DFT results

## Zr2TaRuO8 in Imm2
PBE results
largest spin moment on one atom: 0.775 μB

## orthorhombic TiGeO4 in Cmmm, no. 65, N dopant on an O site (next to 2 Ge and 1 Ti), doped with 12.5% nitrogen
r²SCAN results
remark: doubtful
largest spin moment on one atom: 0.624 μB

## Mg4GeSiO8 in Ima2, Ag substituting for Mg (site 1 of 4), 1 in 8
LDA results
largest spin moment on one atom: 0.399 μB

## FeBr3 in R-3
HSE06 results
largest spin moment on one atom: 4.006 μB
expt.: ordered moment 4.9 μB (single crystal, for Fe, 4.8 K, single-crystal neutron diffraction)

## monoclinic CoPAs2Cl2 in C2, no. 5
rev-vdW-DF2 results
largest spin moment on one atom: 1.575 μB

## rhombohedral ScAl5N6 in R3, no. 146, C dopant on a N site (site 4 of 4), substitution level 1/12
PBE results
remark: doubtful
largest spin moment on one atom: 0.145 μB

## orthorhombic KMgP in Cmme, no. 67, neutral H at an interstitial site, -4.5% biaxial strain in the (110) plane of the ordered structure, 24-atom supercell
AM05 results
largest spin moment on one atom: 0.214 μB

## NiZn, (110) film, about 8 Å thick, with Pt for the outermost Zn
PBEsol results
largest spin moment on one atom: 0.169 μB

## rhombohedral CdMnTe2 in R3m, no. 160, (11-20) surface plane, 4.6 Å thin film
PBE results
remark: not the ground state
largest spin moment on one atom: 4.303 μB

## orthorhombic ordered Zr0.25Ti0.75O2 in C222, no. 21, As dopant on an O site (site 2 of 3), substitution level 1/24
PBE results
largest spin moment on one atom: 0.327 μB

## monoclinic ordered FeAl0.5Ga0.5F5 in C2/m, no. 12
HSE06 results
largest spin moment on one atom: 3.752 μB

## hexagonal Rb3Cr2Cl9 in P63/mmc, no. 194
PBEsol+U results
largest spin moment on one atom: 2.979 μB

## rutile CrO2 in P42/mnm, (001) surface, 5.8 Å film
LDA results
largest spin moment on one atom: 2.518 μB

## CoRu in P4/mmm, (110) surface, 3.6 Å film
PBEsol results
remark: doubtful
largest spin moment on one atom: 1.048 μB

## orthorhombic Mg3B2O6 in Pnnm, no. 58, neutral B vacancy, 44-atom host supercell
PBEsol results
remark: doubtful
largest spin moment on one atom: 0.778 μB

## monoclinic Al6N5P in Cm, no. 8, neutral Al vacancy (site 2 of 6), 36-atom host supercell
r²SCAN results
remark: doubtful
largest spin moment on one atom: 0.487 μB

## Ni6GaSi in P4/mmm, Pt substituting for Ni (next to 4 Ga and 8 Ni), 1 in 24
PBEsol results
largest spin moment on one atom: 0.138 μB

## trigonal lithium hexafluoroferrate in P-31m, no. 162
LDA results
largest spin moment on one atom: 3.875 μB

## tetragonal ordered Sn0.5Ge0.5S2 in I41/a, no. 88, Al dopant on a Ge site, substitution level 1/10
PBE0 results
largest spin moment on one atom: 0.057 μB

## CdCl2-type CoCl2 in R-3m
rVV10 results
largest spin moment on one atom: 2.505 μB
expt.: ordered moment 3.1 μB (rhombohedral, for Co, neutron diffraction)

## AlPb11S4Se4Te4 in P3m1
LAK results
largest spin moment on one atom: 0.164 μB

## lithium hydroxide, neutral Li vacancy in a sheet, 24-atom host supercell
PBE results
remark: doubtful
largest spin moment on one atom: 0.396 μB

## trigonal YLuO3 in P3m1, no. 156, Ti dopant on an Y site, substitution level 1/6
PBE results
largest spin moment on one atom: 0.837 μB

## triclinic BaFe2P2O8 in P-1, no. 2, (100) surface plane, 12.1 Å thin film
vdW-DF-C09 results
largest spin moment on one atom: 3.599 μB